DFT results

Crystal & Symmetry & System & Method & Cell volume per atom [Å³/atom] & experiment \\
\hline
In$_{2}$GaAlAs$_{4}$ & Pm & - & DFT-PBE & 26.5 & - \\
antifluorite Mg2Ge & Fm-3m & at 1.5 GPa & PET-MAD-S 1.6 (machine-learned potential) & 21.0 & - \\
Cu2NF & P-4m2 & +1.2% uniaxial strain along [110] & SevenNet-0 (machine-learned potential) & 11.9 & - \\
Cu$_{4}$In$_{3}$AlO$_{8}$ & P2/m & - & DFT-PBEsol & 12.7 & - \\
FeCo$_{2}$Ni & P4/mmm & ε_[100] = -1%, uniaxial & PET-OMat-S (machine-learned potential) & 11.0 & - \\
LaScHf2O7 & C2 & +0.8% uniaxial strain along [010] & DFT-PBEsol & 15.6 & - \\
Ge$_{5}$C$_{3}$ & P-43m & ε_[001] = -2%, uniaxial & GFN1-xTB (tight binding) & 15.2 & - \\
YScAuGa & F-43m & - & DFT-PBEsol & 20.7 & - \\
PdAs$_{2}$ & I4/mmm & (001)-plane biaxial strain: +1.2% & vdW-DF-cx & 17.9 & unstrained PdAs2 (Pa-3): volume 17.81 Å³/atom (diffraction) \\
Pd$_{2}$Au$_{3}$Cu$_{2}$Si$_{3}$ & P2/m & ε_[010] = +0.8%, uniaxial & MACE-MPA-0 (machine-learned potential) & 15.8 & - \\
WSnS$_{2}$Te$_{2}$ & Imm2 & - & PET-OMat-S (machine-learned potential) & 29.8 & - \\
GaAl2N3 & Cmcm & - & DFT-PBE & 10.5 & - \\
ZrTi$_{3}$O$_{8}$ & Cm & (100)-plane biaxial strain: +1.6% & rigid-ion Morse (force field) & 13.1 & - \\
CoNi$_{2}$Sn$_{6}$ & P-3m1 & - & SevenNet-0 (machine-learned potential) & 20.6 & - \\
CaF2 & Fm-3m & -0.5% biaxial strain in the (111) plane & AM05 & 13.5 & unstrained CaF2 (Fm-3m): volume 13.59 Å³/atom (298 K, diffraction) \\
TiCrNbN$_{3}$ & Imm2 & under 16 GPa pressure & PET-OMat-S (machine-learned potential) & 9.3 & - \\